russellite WBi₂O₆ by DFT (r2SCAN) -> static dielectric constant κ 41.2; vs measured: static permittivity 60 (russellite, 298 K)
chalcopyrite MgSiN₂ by DFT (r2SCAN) -> static dielectric constant κ 8.5; vs measured: MgSiN2 (Pna21): static permittivity 10 (powder)
La2ScVO6 (P21/c) by r²SCAN+U and HSE06 -> static dielectric constant κ 26.0
monoclinic ordered Cs₀.₅Li₀.₅F (C2/c, no. 15) by DFT (r2SCAN) -> static dielectric constant κ 7.9
rhombohedral Sr₆P₃N (R3̄, no. 148) by r²SCAN and r²SCAN+rVV10 -> static dielectric constant κ 12.1
orthorhombic Al₂Ba₃P₄ (Pnma, no. 62) by r²SCAN and r²SCAN+rVV10 -> static dielectric constant κ 17.6
hexagonal Ru₂NiBa₃O₉ (P6₃/mmc, no. 194) by r²SCAN+U and PBEsol+U -> static dielectric constant κ 19.2
rhombohedral SmOF by DFT (r2SCAN) -> static dielectric constant κ 12.4
beta-GaLiO₂ by DFT (r2SCAN) -> static dielectric constant κ 6.6; vs measured: static permittivity 8.5 (for longitudinal-wave transducer element)
orthorhombic PbSr₂O₄ (Pbam, no. 55) by DFT (r2SCAN) -> static dielectric constant κ 13.6
cubic FeF₃ (Pm3̄m, no. 221) by r²SCAN+U and HSE06 -> static dielectric constant κ 8.0
triclinic FeVP₄O₁₄ (P1, no. 1) by r²SCAN+U and HSE06 -> static dielectric constant κ 13.1